DFT results

| compound | symmetry | case | functional | remark | computed band gap [eV] | expt. |
|---|---|---|---|---|---|---|
| defect chalcopyrite Ga2CdS4 | - | structure relaxed at the r²SCAN level | DD-RSH-CAM with spin-orbit coupling | - | 3.89 | band gap 3.44 eV (defect chalcopyrite, 298 K) |
| LiH3Se2O6 | Pc | - | r²SCAN | - | 4.79 | optical gap 4.9 eV (single crystal, 298 K, approximate value, optical absorption edge) |
| Lu7CsSe11 | Cmce | - | RPBE | - | 1.74 | - |
| CdYb2S4 | Fd-3m | structure relaxed at the r²SCAN level | HSE06 | - | 2.12 | band gap 2.4 eV (powder, 300 K, optical) |
| Tl2Te3 | Cc | after r2SCAN+rVV10 structural relaxation | DD-RSH-CAM | without spin–orbit coupling, which may invert its bands | 0.63 | Tl2Te3 (C2/c): band gap 0.7 eV |
| HgBaS2 | Pmc2_1 | after r2SCAN+rVV10 structural relaxation | G0W0 from r²SCAN, plus r²SCAN's shift by spin-orbit coupling | - | 2.21 | - |
| MgLiPO4 | Pnma | - | PBE+D3 | - | 5.67 | - |
| CuCsS6 | P-1 | after r2SCAN+rVV10 structural relaxation | r²SCAN0 | - | 2.70 | band gap 2.2 eV |
| PbTlI3 | Cmcm | - | optB86b-vdW | - | 2.04 | band gap 2.25 eV (single crystal) |
| Ta2Rb3AsS11 | Cc | after r2SCAN+rVV10 structural relaxation | B3LYP | - | 3.18 | optical gap 2.21 eV (powder, electronic absorption spectroscopy) |
| hexagonal La2O2S | - | structure relaxed at the r²SCAN level | r²SCANh | - | 4.03 | - |
| rocksalt LiH | - | - | HSE06 | - | 3.95 | - |
| CdHgSBr | Cmmm | - | r²SCANh | - | 0.00 | CdHgSBr (orthorhombic): band gap 2.41 eV |
| NbI5 | P-1 | - | rev-vdW-DF2 | - | 0.63 | NbI5 (phase not stated): band gap 1.0 eV |
| ilmenite-type TiCoO3 | - | structure optimized with r2SCAN+U | HSE06 | - | 3.67 | band gap 2.25 eV |
| otavite (CdCO3) | R-3c | - | PBE0 | - | 5.43 | - |
| Sr-åkermanite (Sr2MgSi2O7) | P-421m | - | RPBE | - | 4.57 | optical gap 7.29 eV (powder, 10 K, host exciton peak in synchrotron VUV excitation spectrum) |
| Zr2Ba3S7 | P4_2/mnm | after r2SCAN+rVV10 structural relaxation | HLE17 | - | 1.13 | band gap 1.28 eV (single crystal, 295 K, photoluminescence peak) |
| CdNa2Ge2S6 | Cc | structure relaxed at the r²SCAN level | r²SCAN0 | - | 4.39 | - |
| zinc-blende CuCl | F-43m | - | HSE06+D3 | - | 2.42 | band gap 3.4 eV (sphalerite, 4.2 K, direct) |
| antifluorite K2Te | - | after r2SCAN+rVV10 structural relaxation | evGW0 | - | 4.27 | - |
| InCl3 | C2/m | - | PBEsol | - | 3.64 | - |
| chalcopyrite AlAgSe2 | I-42d | structure relaxed at the r²SCAN level | evGW0 | - | 2.77 | band gap 2.55 eV (chalcopyrite) |
| FeSi-type OsSi | - | - | B3LYP | - | 1.48 | band gap 0.34 eV (cubic FeSi type, 300 K) |
| lawrencite (FeCl2) | R-3m | - | B3LYP | - | 3.40 | - |
| rutile SnO2 | P42/mnm | on the r2SCAN structure | HISS | - | 4.02 | band gap 3.6 eV (300 K, optical) |
| α-Bi2Mg3 | - | - | r²SCAN0 | - | 1.07 | Bi2Mg3 (amorphous): optical gap 0.42 eV (film, annealed at 200 K, 40.4 at.% Bi, optical absorption) |
| rocksalt KBr | - | after r2SCAN+rVV10 structural relaxation | r²SCAN0 | - | 6.73 | band gap 7.4 eV |
| double perovskite WMgBa2O6 | - | - | r²SCANh | - | 4.18 | - |
| IrSb3 | Im-3 | - | HSE06 | - | 0.73 | - |
| Rb2TeI6 | Fm-3m | - | BLYP | - | 1.35 | Rb2TeI6 (P4/mnc): optical gap 1.46 eV (300 K, diffuse reflectance) |
| ZnGdCsTe3 | Cmcm | - | r²SCANh | - | 2.34 | optical gap 2.13 eV (at an unstated temperature, by optical absorption, on a single crystal) |